Computed values

AuInBr4 in C2/c by GGA-PBE => volume 37.3 Å³/atom
Ba2SiS4 in Pnma by a fit to the RPA's screening (on r²SCAN's bands) => inverse range of the screening 1.25 Å⁻¹
Cr2CCl2 in R-3m by r²SCAN => volume 15.4 Å³/atom
NaMgF3 in Pnma by r²SCAN => shear modulus 46.8 GPa, Young's modulus 117 GPa; vs observed: shear modulus 46.7 GPa (orthorhombic perovskite, single crystal, 298 K, isotropic average)
LiNiAlO3 in P3112 by r²SCAN+U => largest atomic moment 1.66 μB, magnetisation 0.00 T, lead of parallel spins over the best other order -47 meV per magnetic atom
Hf5Mn3Ir2 in R-3m, element: H by r²SCAN => mean binding energy of the H that fills it 0.48 eV
Cs2MnPdCl6 in P4/mmm by r²SCAN+U => energy of formation -1.63 eV/atom
rhombohedral AgBiSe2 by r²SCAN => volume 24.9 Å³/atom; vs observed: volume 24.77 Å³/atom (diffraction)
TlOF in P63mc by HSE => calculated band gap 1.46 eV
CuPt-ordered GaAs0.5P0.5 in R3m, gap: HSE06, wavelength: 589, thickness: 500 by r²SCAN+rVV10 with independent particles and HSE06's gap, at long wavelengths => long-wave refractive index by independent particles 3.11, long-wave birefringence by independent particles 0.003
NaCuFe2O4 in P21, transition: Néel by PBE force theorem, mean field => mean-field Néel temperature by the force theorem 2294 K
BaSrCaWO6 in F-43m by HSE => calculated least direct gap 4.33 eV
Ba2FeMoO6 in P4/mmm by r²SCAN => density 6.58 g/cm³, cohesive energy 5.69 eV/atom, states at Fermi level 0.179 per eV per atom
Cs3NbO2(O2)2 in P1 by r²SCAN => net moment 0.00 μB/atom
Ta2VO4 in Pnnm by r²SCAN => energy of formation -2.47 eV/atom
Sc3MgFe2Si4 in Cm by r²SCAN => net moment 0.02 μB/atom
Ba2HoRuO6 in Fm-3m by r²SCAN => energy given off on taking up CO2 1.51 eV per molecule, mass that the first step takes up as CO2 11.5 %
MgHfN2 in I41/amd by r²SCAN+rVV10 => density 8.65 g/cm³, energy above competing phases -158 meV/atom, cohesive energy 6.27 eV/atom
InHfSe3 in P-3m1 by DD-RSH-CAM with spin-orbit coupling => calculated excess of the least direct gap over the band gap by DD-RSH-CAM 0.77 eV
Sc2O2(SO4) in P-4 by PBE0 => calculated band gap 6.34 eV
NiCu4Al8 in R-3m by r²SCAN => energy of formation -0.30 eV/atom
NaBeSb in P63/mmc by HSE => calculated band gap 1.45 eV
Na4Mn2P2O in I4mm by r²SCAN => net moment 0.00 μB/atom
Ti4SiTe2 in I4/mcm by GGA-PBE => density 6.02 g/cm³, energy above competing phases 3 meV/atom, cohesive energy 5.08 eV/atom, states at Fermi level 0.69 per eV per atom